Computed values

| crystal | symmetry | method | mean atomic volume [Å³ per atom] | observed |
|---|---|---|---|---|
| Rb2PuBr2Cl4 | C2/m | r2SCAN+rVV10 | 31.9 | - |
| Ti2SbSe6 | C2/m | r2SCAN+rVV10 | 24.3 | - |
| Zr2Co3Sn | P63/mmc | r2SCAN | 16.1 | - |
| MgTi2CrIr2Al2 | P-4m2 | r2SCAN | 14.5 | - |
| Cs5Au2HCl | Cmcm | r2SCAN+rVV10 | 38.8 | - |
| dicalcium ferrite | Fmmm | r2SCAN+U | 12.5 | Ca2Fe2O5 (Pnma): volume = 12.38 Å³/atom (diffraction) |
| Cu7Ag | C2/m | r2SCAN | 12.2 | - |
| Ru3Rh | Pmmn | r2SCAN | 13.5 | - |
| Ta2Ru5Si | Pbam | r2SCAN | 14.3 | - |
| TaV4Ru5 | P4/mmm | r2SCAN | 13.9 | - |
| Nd2H2SeS | P-3m1 | r2SCAN | 17.8 | - |
| Sc2Fe3Si | R-3m | r2SCAN | 14.5 | - |